Within PBE+D3, CuPt-ordered Ga2PAs in R3m is found to have a frequency of the lowest Γ-point optical mode (negative values denote imaginary frequencies) of 76.27 cm⁻¹.
Bi2O6PbSn in P4/mmm was studied in PET-OMat-S (machine-learned potential), where its frequency of the lowest Γ-point optical mode (negative values denote imaginary frequencies) equals -197.5 cm⁻¹.
InLaPb in I4_1md was studied in r²SCAN, where its density of states within about 0.2 eV of the Fermi energy equals 0.560 states/eV per atom.
Within r²SCAN+rVV10, GeSSe in P-3m1 is found to have a density of states within about 0.2 eV of the Fermi energy of 0.130 states/eV per atom.
Fe5Mn3 in Cmm2 was studied in MEAM (force field), where its frequency of the lowest Γ-point optical mode (negative values denote imaginary frequencies) equals 40.93 cm⁻¹.
Within WC, ordered Hf0.5Zr0.5Se2 in P-4m2 (remark: doubtful: the gap is so narrow that the bands may be inverted) is found to have a harmonic average of the effective mass of holes over crystal directions of 0.261 m0.
Within GGA-PBE, AgAl2Cu in P4/mmm is found to have a density of states within about 0.2 eV of the Fermi energy of 0.351 states/eV per atom and a Fermi velocity averaged over the Fermi surface of 9.173 10⁵ m/s.
Within SevenNet-0 (machine-learned potential), Co6Ge3Si3Zr in P-6m2 (+2.4% (0001) biaxial strain) is found to have a mean atomic volume of 13.2 A^3/atom.
Within LAK, BaPtIn in P-6m2 is found to have a density of states within about 0.2 eV of the Fermi energy of 0.710 states/eV per atom and a Fermi velocity averaged over the Fermi surface of 4.557 10⁵ m/s.
ordered AlP0.75As0.25 in Amm2 (at the lattice parameters of Ga4P3As) was studied in GFN1-xTB (tight binding), where its compression modulus equals 51 GPa.
cubic calcium hafnate was studied in GGA-PBEsol, where its mean atomic volume equals 13.4 A^3/atom.
Within PW91, InGaSb2 in P3m1 (-2% biaxial strain in the (0001) plane) is found to have a calculated electronic band gap of 0.00 eV. Experimentally, unstrained Ga0.5In0.5Sb (alloy, F-43m) has a band gap of 0.43 eV.
Within DFT-LDA, CuAlAsCl in R3m (remark: doubtful) is found to have a density of states within about 0.2 eV of the Fermi energy of 0.183 states/eV per atom and a Fermi velocity averaged over the Fermi surface of 7.884 10⁵ m/s.
Within GGA-PBE, NdOCl in Cmme (remark: doubtful) is found to have an electron effective mass of 7.94 m0.
Ti3O5 (trititanium pentoxide) in C2/m (+0.5% (100) biaxial strain) was studied in GFN1-xTB (tight binding), where its mean atomic volume equals 10.0 A^3/atom. In the lab, unstrained Ti3O5 (C2/m) shows a volume of 10.93 Å³/atom (diffraction).
Within PET-OMat-S (machine-learned potential), C3Hf2NZr2 in R-3m (+1.2% (0001) biaxial strain) is found to have a strain energy of 5.309 meV per atom and a ⟨σ_∥⟩ (tension positive) of 5.630 GPa.
AgAu5Sn2 in Pm was studied in DFT-LDA, where its D_calc equals 15.26 g/cm^3, its mean nearest-neighbor separation equals 2.859 Å and its average nearest-neighbor distance at the 12-coordinate Au site equals 2.950 Å.
RuFeCTe in Pmn21 was studied in GGA-PBE, where its total magnetic moment per atom equals 0.00 μB per atom.
Within r²SCAN, NbO4Ti in Pca2_1 (-3.6% (100) biaxial strain) is found to have a total magnetic moment per atom of 0.16 μB per atom.
ordered In0.5Sc0.5N in P3m1 was studied in GGA-PBEsol (remark: without LO-TO splitting), where its highest-frequency Γ mode without LO–TO splitting equals 561 cm⁻¹.
Within PBE+D4, As2Ga3P in Imm2 is found to have a calculated minimum direct band gap of 0.528 eV.
Within GGA-PBE, PdO2 (palladium dioxide) in I4_1/amd (-0.5% [001] uniaxial strain) is found to have a mean atomic volume of 12.8 A^3/atom.
Sr2SnNbO6 in P4/mmm was studied in GGA-PBE (remark: doubtful: it includes the strain energy of another functional's geometry), where its formation energy from the elements equals -2.47 eV atom⁻¹.
An ultrathin sheet of BeCSSi was studied in RPBE+D3+SOC (remark: doubtful), where its CBM depth below vacuum equals 4.35 eV.